| Crystal | Symmetry | System | Method | Remark | Result | expt. |
|---|---|---|---|---|---|---|
| (001) tetragonal CuTaTi surface | P4/nmm, #129 | - | the study of adsorption in HSE06+D4 (starting from r2SCAN's structures) | - | CO adsorption energy (HSE06+D4) -1.53 eV | - |
| rhombohedral MnSiF$_6$ | R-3, #148 | - | r2SCAN+U | - | atomic volume 11.9 Å^3/atom | - |
| monoclinic BiAlB$_2$O$_6$ | C2, #5 | - | r²SCAN | - | mass per unit volume 4.35 g/cm3; energy relative to competing phases 25 meV/atom; E$_{coh}$ 5.96 eV/atom | - |
| tetragonal Rh$_2$Ca$_3$ | I4/mmm, #139 | spin polarisation off | r²SCAN | - | mass per unit volume 4.53 g/cm3; E$_{coh}$ 3.73 eV/atom; density of states at the Fermi level 0.45 per eV per atom | - |
| Sc3Ni4Ge4 | Immm | - | r²SCAN | - | G-modulus 86 GPa; E-modulus 213 GPa | - |
| tetragonal InPd$_2$Th$_2$ | P4/mbm, #127 | - | r²SCAN | - | net magnetic moment μ 0.00 μB/atom | - |
| (01-12) rhombohedral NiGeB$_2$O$_6$ surface | R-3, #148 | - | r2SCAN+U | - | specific surface energy 1.17 J m⁻² | - |
| Cs2Zn3S4 | Ibam | - | HSE | - | computed band gap 3.89 eV | - |
| α-ZnP$_2$ | - | - | derived from HSE06, and from the study of doping limits (r2SCAN, against HSE06's band edges) | - | energy span from the hole-doping limit to the electron-doping limit 2.83 eV | - |
| orthorhombic Tb$_5$Sb$_4$Te | Immm, #71 | - | r²SCAN | - | mass per unit volume 7.83 g/cm3; energy relative to competing phases 2 meV/atom; density of states at the Fermi level 0.21 per eV per atom | - |
| trigonal La$_3$N$_2$ | P-3m1, #164 | - | r2SCAN+D4 | - | atomic volume 23.1 Å^3/atom | - |
| hexagonal Al$_{31}$AgV$_{64}$C$_{32}$ | P-6m2, #187 | - | r²SCAN | - | mass per unit volume 5.02 g/cm3; energy relative to competing phases 7 meV/atom; E$_{coh}$ 5.71 eV/atom; density of states at the Fermi level 0.59 per eV per atom | - |
| BeGeN2 | Pna21 | - | G0W0 from r2SCAN | - | computed G0W0 band gap 5.56 eV | BeGeN2 (Pmc21): band gap = 4.9 eV (powder, diffuse reflectance) |
| tetragonal CdPd$_2$Pr$_2$ | P4/mbm, #127 | - | r²SCAN | - | formation enthalpy -0.76 eV/atom | - |
| (011) orthorhombic VMnLiO$_4$ surface | Cmcm, #63 | - | r2SCAN+U | - | specific surface energy 0.71 J m⁻² | - |
| rhombohedral AgY$_2$S | R-3m, #166 | - | r²SCAN | - | formation enthalpy -1.21 eV/atom | - |
| (100) orthorhombic Ti$_3$GeO$_8$ surface | Cmmm, #65 | - | band alignment in G0W0 (on r2SCAN's bands) | - | G0W0 ionization potential of the most stable surface 8.31 eV; G0W0 electron affinity of the most stable surface 5.08 eV | - |
| Pb2Ti3O8 | C2/m | start: r²SCAN | G0W0 from r2SCAN | - | lowest direct r2SCAN+G0W0 bandgap 3.38 eV; difference between the direct and fundamental band gaps (G0W0 from r2SCAN) 0.18 eV | - |
| monoclinic Al$_2$Si$_2$O$_7$ | C2/c, #15 | - | HSE | - | computed minimum direct band gap 7.26 eV | - |
| NdGaSb2 | I-42d | - | r2SCAN+rVV10 | - | formation enthalpy -0.78 eV/atom | - |
| wurtzite-stannite Cu2CdGeS4 | Pmn21 | - | HSE | - | computed minimum direct band gap 1.72 eV; computed band-gap energy (incl. SOC) 1.71 eV; mass per unit volume 4.54 g/cm3; energy relative to competing phases -19 meV/atom | band gap = 2.04 eV (powder, external quantum efficiency edge), band gap = 2.05 eV (orthorhombic wurtzite-like, quoted from earlier experiment), density = 4.6 g/cm³ (orthorhombic, from X-ray cell) |
| NiAs-type PdSb | - | - | r²SCAN | - | net magnetic moment μ 0.00 μB/atom | - |
| wurtzite-stannite HgCu$_2$GeS$_4$ | Pmn2$_1$, #31 | P$_{\mathrm{i}}$ defect | r2SCAN, against HSE06's band edges | - | donor ionization energy ΔE$_D$ from the conduction band edge 0.67 eV; energy of the defect's acceptor level (E$_{VBM}$ = 0) 1.08 eV; distance of the deepest charge transition level from the closer band edge 0.51 eV | - |
| orthorhombic PtMg$_2$Sm | Cmcm, #63 | - | r²SCAN | - | atomic volume 22.2 Å^3/atom | - |
| FePd2Au | P4/mmm | - | r²SCAN | - | formation enthalpy -0.14 eV/atom | - |
| cubic BiNd$_3$O$_6$ | Ia-3, #206 | - | r²SCAN | 4f moments left out | net magnetic moment μ 0.00 μB/atom | - |
| (110) tetragonal Zn$_4$Ir surface | I4/m, #87 | - | GGA-PBEsol | - | specific surface energy 1.25 J m⁻² | - |
| (010) orthorhombic Al$_3$GaFe$_4$ surface | Pmmm, #47 | - | r²SCAN | - | specific surface energy 1.81 J m⁻² | - |
| hexagonal Rh$_3$Y | P6$_3$/mmc, #194 | - | r²SCAN | −0.95 eV on another face | O adsorption energy (r2SCAN) -1.84 eV | - |
| tetragonal ZnPr$_2$ | I4/mmm, #139 | - | r²SCAN | - | G-modulus 26 GPa; E-modulus 66 GPa | - |
| tetragonal Sc$_5$Te | P4/mmm, #123 | - | r²SCAN | - | computed band gap 0.00 eV | - |
| Nb3Te4 | P63/m | (12-30) surface | r²SCAN | - | specific surface energy 0.59 J m⁻² | - |